α-AgAlO2: calculated and measured properties

Highest zone-center phonon (calculated without LO-TO splitting). Calculations give 692.2 cm⁻¹ with SG4, 695 cm⁻¹ with GGA-PBEsol, 716 cm⁻¹ with HSE06, 720.2 cm⁻¹ with r2SCAN+D4, 683.2 cm⁻¹ with PET-OMAD-S (machine-learned potential), 665.7 cm⁻¹ with PET-OMat-S (machine-learned potential), 718.1 cm⁻¹ with LDA, 712.5 cm⁻¹ with r²SCAN, 629 cm⁻¹ with SevenNet-0 (machine-learned potential) and 670.4 cm⁻¹ with GGA-PBE. In the lab it is 711 cm⁻¹ (3-layer polytype, powder, Raman).